According to r2SCAN, MgSc2S3 (I4/mmm, no. 139) has a V/N of 17.7 A^3/atom.

According to r2SCAN, K2ZrSi3O9 (P63/m, no. 176) has a V/N of 14.2 A^3/atom. Experiment gives K2ZrSi3O9 (P63/m) a volume of 13.95 Å³/atom (diffraction).

According to r2SCAN+rVV10, AuSbS (Pnma, no. 62) has a V/N of 25.8 A^3/atom.

At the r2SCAN level, Ti2In2N (R-3m, no. 166) shows a V/N of 16.3 A^3/atom.

According to r2SCAN, CaGd2Te4 (I-42d) has a V/N of 30.5 A^3/atom.

At the r2SCAN level, Ti5C3As2 (R-3m) shows a V/N of 12.6 A^3/atom.

According to r2SCAN, Cu2B2SeS3 (C2) has a V/N of 14.7 A^3/atom.

According to r2SCAN, TlY3O6 (R-3) has a V/N of 15.0 A^3/atom.

According to r2SCAN, YPaO4 (I41/amd, no. 141) has a V/N of 12.9 A^3/atom.

According to HSE06+D3, LiZnSb (P63mc, no. 186) has a V/N of 19.0 A^3/atom.

According to r2SCAN, Sc2Ti2N3 (R-3m, no. 166) has a V/N of 11.8 A^3/atom.

At the r2SCAN level, LiMgAg4 (C2/m, no. 12) shows a V/N of 17.0 A^3/atom.

According to r2SCAN, TaAu3 (P4/mmm, no. 123) has a V/N of 17.4 A^3/atom.

At the vdW-DF-cx level, Hf2CuGa3 (Cm) shows a V/N of 16.2 A^3/atom.

According to r2SCANh, Ba2HfO4 (I4/mmm) has a V/N of 16.6 A^3/atom.

According to r2SCAN, La3IrSn (Pnma) has a V/N of 31.0 A^3/atom.